compound & symmetry & system & experiment & functional & result \\
\hline
Ta2BP & - & (11-20)-cut slab, roughly 8 angstroms thick, using the ordered phase's crystallographic axes & - & DFT-PBEsol & work function 4.48 eV \\
(1 1 0)-oriented rock-salt ThS surface & - & 8.0 Å thick & - & SevenNet-0 (machine-learned potential) & E_surf 0.81 J/m² \\
bismuth telluride Bi2Te3 & R-3m & - & band gap = 0.13 eV (trigonal) & r2SCAN+D3(BJ) & theoretical E_gap 0.47 eV \\
GaAlB2N4 & Cm & (010) surface, 4.2 Å film & - & PBE0@PBE & theoretical E_gap 3.50 eV \\
(1 1 0)-oriented B1 CaTe surface & - & 4.5 Å thick & - & LAK & ionization potential 5.00 eV \\
indium sulfide InS & P63/mmc & 2D sheet, 4L & bulk InS (β, orthorhombic, Pnnm): band gap = 2.07 eV (indirect) & optB86b-vdW & theoretical E_gap 1.05 eV \\
MgSO4 & Cmcm & - & a = 5.175, b = 7.876, c = 6.495 Å (300 K, diffraction, on the paper's own axes) & DFT-PBE & a-axis length 5.216 Å; b-axis lattice constant 8.005 Å; c-axis length 6.599 Å \\
(0 0 1)-oriented NaCl-type CdSe surface & - & 14.3 Å thick & - & DFT-PBE & work function 5.05 eV \\